Formula  Space group  System  Method  Remark  Result  lab value
hafnium niobium molybdenum nitride (Hf$_3$Nb$_2$Mo$_3$N$_8$)  Pm  uniaxial strain ε = +1.5% along [100]  GGA-PBEsol  -  lattice constant a 5.130 Å; lattice constant b 2.927 Å; lattice constant c 11.46 Å; density 10.82 g/cm³; mean distance to the nearest neighbour 2.203 Å; shortest distance from Hf to its first shell of neighbours 2.226 Å  -
Ti-Ru-Rh-Al compound Ti$_2$Ru$_3$RhAl$_2$  P4/mmm  biaxially strained by +2% in the (001) plane  GGA-PBE  -  density of states within about 0.2 eV of the Fermi level 0.389 states/eV per atom; energy relative to the unstrained cell 13.28 meV/atom; mean in-plane stress, positive in tension 7.761 GPa  -
ZnS (zinc sulfide)  P3m1  -  HSE06@PBE  -  calculated smallest direct gap 3.158 eV  ZnS (zinc blende, F-43m): band gap = 3.68 eV (direct, bulk)
HgZn3S2Se2  P3m1  -  GGA-PBEsol  without LO-TO splitting  top optical phonon 324 cm-1  -
tin tungsten oxide (SnWO$_5$)  I4mm  pressurized to 10 GPa  DFT-LDA  -  calculated band gap 2.0 eV  -
BaSrTi$_2$O$_6$ (BST50)  I4mm  uniaxial strain ε = -2% along [100]  GGA-PBE  -  mean electron mass 0.58 m_e  -
Ge$_9$Si$_2$C$_5$  Pm  -  r2SCAN+rVV10  doubtful: it relaxed to a cell whose proportions differ from the given one's by over 8%  calculated band gap 0.0 eV  -
Ir-Ni-Au compound IrNi$_2$Au  Pmmm  pressurized to 1.5 GPa  GGA-PBE  -  density of states within about 0.2 eV of the Fermi level 1.476 states/eV per atom; mean Fermi velocity 2.057 10⁵ m/s; spin polarisation near the Fermi level -0.51 %; largest spin moment on one atom 0.304 μB  -
V$_2$H (divanadium hydride)  I4$_1$/amd  biaxially strained by -1% in the (001) plane  LAK  -  density of states within about 0.4 eV of the Fermi level 0.641 states/eV per atom  -
W$_3$NbS$_6$Se$_2$  P3m1  -  r²SCAN  doubtful  density of states within about 0.4 eV of the Fermi level 0.190 states/eV per atom  -
SnSi$_3$C$_2$Ge$_2$  Cm  -  PET-OMat-S (machine-learned potential)  -  shear modulus (Hill average) 64.55 GPa; Young's modulus (Hill average) 159.6 GPa  -
CsKHfF6  P3m1  -  HSE06@PBE  -  calculated smallest direct gap 9.515 eV  -
Na3CuI4  R-3m  -  GGA-PBEsol  doubtful: it includes the strain energy of another functional's geometry  energy of formation -1.0 eV/atom  -
Ni-Ag-Cu compound NiAg$_2$Cu$_4$  I4mm  pressurized to 12 GPa  PET-OMat-S (machine-learned potential)  -  volume 12 Å³/atom  -
Zn2STe  R3m  +0.75% uniaxial strain along [0001]  GGA-PBE  without LO-TO splitting  top optical phonon 279 cm-1  -
CdBeSSe  P3m1  -  vdW-DF-cx  doubtful  shear modulus (Hill average) 16.01 GPa; Young's modulus (Hill average) 38.37 GPa; elastic constant C11 63.10 GPa; elastic constant C12 35.58 GPa; elastic constant C13 6.09 GPa; elastic constant C33 18.51 GPa  -
B2 MgAg  Pm-3m  -  GGA-PBE  -  volume 19 Å³/atom  volume = 17.64 Å³/atom (diffraction)
cubic perovskite rubidium magnesium fluoride  -  -  GW (G0W0 from PBEsol)  -  calculated band gap 11.3 eV  -
orthorhombic ZnSiN2  Pna21  -  PBE0@PBE  -  calculated band gap 5.7 eV  -
Ni-Au compound NiAu$_4$  Im$\bar{3}$m  -  GGA-PBEsol  -  energy of formation 0.3 eV/atom  -
W2Co2CS  Pmn21  -  r²SCAN  doubtful: it includes the strain energy of another functional's geometry  energy of formation 0.2 eV/atom  -
CdI2-type hafnium diselenide  -  -  GW (G0W0 from LDA)  -  calculated band gap 0.9 eV  band gap = 1.1 eV
CsGeI$_2$Br  Pmmm  biaxially strained by -1% in the (001) plane  PET-OMAD-S (machine-learned potential)  -  volume 37 Å³/atom  -
omega-titanium  -  -  GGA-PBEsol  -  volume 16 Å³/atom  Ti (P63/mmc): volume = 17.66 Å³/atom (diffraction)